With r²SCAN, we obtain for VCrNi10 in C2/m (remark: doubtful) a calculated band gap of 0.0 eV.
Calculations on ZrTiGe2O8 in Immm with DD-RSH-CAM+SOC yield a calculated band gap of 4.3 eV.
Calculations on InV2 in I4/mmm, tetragonal (uniaxial [001] strain of +3%) with HISS yield a calculated band gap of 0.0 eV.
With AM05, we obtain for CuNiRuTa in Pmmm, orthorhombic a calculated band gap of 0.0 eV.
With AM05, we obtain for InAl4P3Se3 in Pmm2, orthorhombic a calculated band gap of 1.1 eV.
With sX-LDA, we obtain for wurtzite gallium monophosphide a calculated band gap of 1.8 eV. Measurements on GaP (wurtzite, P63mc) find a band gap of 2.13 eV (nanostructure, 4 K).
Calculations on AuPd2Ba in R-3m, rhombohedral with rev-vdW-DF2 yield a calculated band gap of 0.0 eV.
With HSE, we obtain for alpha-Ga4GeO8 in C2/m a calculated band gap of 4.3 eV.
Calculations on Pt4Ir5CoGd2 in Immm, orthorhombic with GGA-PBEsol yield a calculated band gap of 0.0 eV.
With GGA-PBEsol, we obtain for TaFeNi2 in I4/mmm a calculated band gap of 0.0 eV.
With rVV10, we obtain for ScFBrI in R3m, rhombohedral a calculated band gap of 1.5 eV.
Calculations on Ca2BaPAs in P4mm, tetragonal with DD-r2SCANH yield a calculated band gap of 2.8 eV.
With HISS, we obtain for Sc2PBi in P6_3/mmc, hexagonal (pressurized to 2 GPa) a calculated band gap of 0.0 eV.
With HSE, we obtain for CuTaSi2 in P4/nmm, tetragonal a calculated band gap of 0.0 eV.
With WC, we obtain for Li3BrICl in Cc, monoclinic ((100) biaxial strain, ε = -0.75%) a calculated band gap of 4.3 eV.
With HSE, we obtain for MgHfCuZn in Imm2 a calculated band gap of 0.0 eV.